Heusler TiCo2Al (space group Fm-3m), Cu substituting for Ti, 25% Cu by AM05 -> density of states within about 0.4 eV of the Fermi level 0.666 states/eV per atom, net spin moment of the cell 0.000 μB, largest spin moment on one atom 0.000 μB
LiFeSnPbO6 (space group R3) by LDA+U (remark: doubtful: it includes the strain energy of another functional's geometry) -> energy of mixing from LiFePb2O6 and LiFeSn2O6 in the R3 structure 56.95 meV/atom
Ni2Pt7 (space group P-31m) by DFT (r2SCAN) -> lattice constant a 4.769 Å, lattice constant c 6.654 Å, density 18.79 g/cm³, mean distance to the nearest neighbour 2.662 Å, shortest distance between two atoms 2.659 Å
Ag2GeS3 (space group Cc), (010) face, thickness t = 12.1 Å by HSEsol -> calculated smallest direct gap 1.989 eV [experiment: bulk Ag2GeS3 (Cmc21): smallest direct gap 2.13 eV (powder, UV-vis diffuse reflectance)]
InRh4Se8 (space group F-43m), (001) face, thickness t = 10.5 Å by DFT-PBEsol -> calculated band gap 0.00 eV
La3Ni3Ge2, (001) film, about 8 Å thick (on the ordered crystal's own axes), with Y for the outermost La by vdW-DF2 -> work function 4.67 eV
AlCuSc2 (space group P4/mmm) by hybrid DFT (HSE06) -> elastic constant C33 123.2 GPa, elastic constant C44 75.86 GPa, Poisson's ratio (Hill average) 0.241
Rh3V (space group P63/mmc) by r2SCAN+rVV10 -> density of states within about 0.2 eV of the Fermi level 0.601 states/eV per atom